Computed values

DFT-PBE run on Bi2O2S in I4/mmm, no. 139, (100) slab, 3.8 Å thick film finished: electron affinity = 3.25 eV
DFT-PBEsol run on ordered Mg0.2Zn0.8S in R3m, no. 160, (11-20) slab, 7.8 Å thick film finished: electron affinity = 3.59 eV
DFT-PBEsol run on In6P3Sb2As in Cm, no. 8, (010) slab, 19.5 Å thick film finished: electron affinity = 4.36 eV
PW91 run on GeSc2SeTe3 in Imm2, (100) surface, 14.3 Å film finished: electron affinity = 4.25 eV
DFT-PBEsol run on h-MgO in P63/mmc, (0001) surface, 6.3 Å film finished: electron affinity = 2.36 eV; vs experimental value: MgO (Fm-3m): electron affinity 1.2 eV
DFT-PBEsol run on AlGaSeS, freestanding sheet (remark: doubtful) finished: electron affinity = 3.67 eV
rev-vdW-DF2 run on GaSe in C2/m, no. 12, freestanding sheet, layer count 2 finished: electron affinity = 4.10 eV; vs experimental value: GaSe (phase not stated): electron affinity 3.35 eV
PBE+D3(BJ) run on ordered In0.5Ga0.5Se in P63mc, no. 186, freestanding sheet, layer count 3 (remark: doubtful) finished: electron affinity = 4.35 eV
DFT-PBE run on In3PAsSb in P3m1, no. 156, (11-20) slab, 6.5 Å thick film finished: electron affinity = 4.49 eV
r²SCAN+D3(BJ)-ATM run on WMoSe4 in Pmmn, sheet, 2 layers finished: electron affinity = 3.88 eV
optB86b-vdW run on Bi3Sb3Se4Te5, freestanding sheet (remark: doubtful) finished: electron affinity = 4.55 eV
DFT-PBE run on ZnTe in F-43m, no. 216, (110) slab, 10.9 Å thick film finished: electron affinity = 3.59 eV; vs experimental value: ZnTe (F-43m): electron affinity 3.53 eV